Task: estimate the PET-OMAD-S (machine-learned potential) result for monoclinic Tl$_{2}$In$_{3}$Br$_{3}$I$_{2}$ in C2/m.
Answer: volume 37 Å³/atom

Q: What does PBEsol+D3(BJ) give for orthorhombic ordered KLi$_{2}$As$_{0.5}$Sb$_{0.5}$ in Pmm2?
A: The mean electron mass is 0.26 m_e.

Task: estimate the r2SCAN result for hexagonal Sc$_{2}$Se in P6$_{3}$/mmc.
Answer: resistivity times mean free path, ρλ (along c) 7.944 10⁻¹⁶ Ω m²

Task: estimate the r2SCAN result for tetragonal Sc$_{2}$Pt$_{2}$Ni$_{2}$ZnIn in P$\bar{4}$m2.
Answer: volume 16 Å³/atom

Q: What does HSE06 give for cubic SrLaAuIn in F$\bar{4}$3m?
A: The density of states within about 0.2 eV of the Fermi level is 0.646 states/eV per atom and the mean Fermi velocity is 5.148 10⁵ m/s.

Q: What does rVV10 give for rock-salt PbS (+1.5% uniaxial strain parallel to [110]) (remark: without LO-TO splitting)?
A: The top optical phonon is 62 cm-1.
When unstrained PbS (Fm-3m) is measured, the highest zone-centre phonon is 65.04 cm⁻¹ (300 K, zone-centre TO phonon).

Q: What does Stillinger-Weber (force field) give for CdHg3SeTe3 in Amm2?
A: The volume is 32 Å³/atom.

Q: What does MS-PBEl give for LaYSbSe in P2/m?
A: The density of states within about 0.4 eV of the Fermi level is 0.413 states/eV per atom and the energy of mixing from La2SbSe and Y2SbSe in the R-3m structure is 29.59 meV/atom.

Q: What does SevenNet-0 (machine-learned potential) give for tetragonal BeIn$_{2}$SiN$_{4}$ in I$\bar{4}$2m?
A: The bulk modulus is 149 GPa.

Task: estimate the PBEsol result for monoclinic CaRuCdH$_{6}$ in Cm.
Answer: bulk modulus 73 GPa

Q: What does r2SCAN give for rhombohedral Li$_{2}$LuO$_{6}$Br in R$\bar{3}$ (at 8 GPa)?
A: The static permittivity is 13.

Task: estimate the MACE-MPA-0 (machine-learned potential) result for B19 MoIr in Pmma.
Answer: lowest optical phonon at the zone centre (negative if imaginary) 104.3 cm⁻¹

Q: What does r2SCAN give for Ba4PI4Br in C2/m (+0.8% biaxial strain in the (100) plane)?
A: The longest distance from I to its first shell of neighbours is 3.635 Å and the strain normal to the (100) plane is -0.233 %.

Q: What does LDA give for η-AuSn4 in Ccce (+1.6% biaxial strain in the (001) plane, other dimensions held)?
A: The calculated band gap is 0.0 eV.

Task: estimate the PET-OMat-S (machine-learned potential) result for monoclinic TiSn$_{2}$Se$_{6}$ in C2/m (remark: doubtful: it includes the strain energy of another functional's geometry).
Answer: energy of formation -0.5 eV/atom

Q: What does r2SCAN give for monoclinic SrLaZn$_{2}$Si$_{2}$ in C2/m?
A: The density of states within about 0.4 eV of the Fermi level is 0.353 states/eV per atom and the highest zone-centre vibration of the computed cell is 316.2 cm⁻¹.

Q: What does r2SCAN give for trigonal ordered BeCd$_{0.5}$Zn$_{1.5}$Te$_{3}$ in P3m1 (shear strain of +4.5% between the [1$\bar{1}$00] and [11$\bar{2}$0] directions)?
A: The energy relative to the unstrained cell is 4.704 meV/atom and the shear stress is 1.211 GPa.

Task: estimate the GFN1-xTB (tight binding) result for tetragonal InP in P4$_{2}$/mnm.
Answer: volume 28 Å³/atom
Experiment gives InP (F-43m) a volume of 25.27 Å³/atom (diffraction).

Q: What does PBEsol give for monoclinic PdSe$_{2}$ in P2$_{1}$/c (at 3 GPa)?
A: The volume is 20 Å³/atom.
In the lab, PdSe2 (Pbca) at ambient pressure shows a volume of 21.20 Å³/atom (diffraction).

Q: What does PBEsol give for tetragonal Rb$_{2}$TiCl$_{4}$Br$_{2}$ in I4/mmm ((001) in-plane biaxial strain of +1.6%)?
A: The lowest optical phonon at the zone centre (negative if imaginary) is 19.55 cm⁻¹.

Q: What does mTASK give for AlLiSe2 in No. 140?
A: The mean electron mass is 0.47 m_e.

Task: estimate the LDA result for orthorhombic InAl$_{2}$NP$_{2}$ in Imm2 (+3% (001) biaxial strain, out-of-plane dimension fixed).
Answer: calculated smallest direct gap 0.703 eV

Q: What does GAM give for monoclinic ordered AuGaS$_{1.5}$Se$_{0.5}$ in C2?
A: The bulk modulus is 23 GPa.

Q: What does HSE06 give for tetragonal HfNbCu in P4/nmm?
A: The elastic constant C33 is 231.4 GPa, the elastic constant C44 is 50.17 GPa, the Poisson's ratio (Hill average) is 0.324, the longitudinal speed of sound in a polycrystal is 4.450 km/s, the transverse speed of sound in a polycrystal is 2.273 km/s and the elastic Debye temperature is 293.1 K.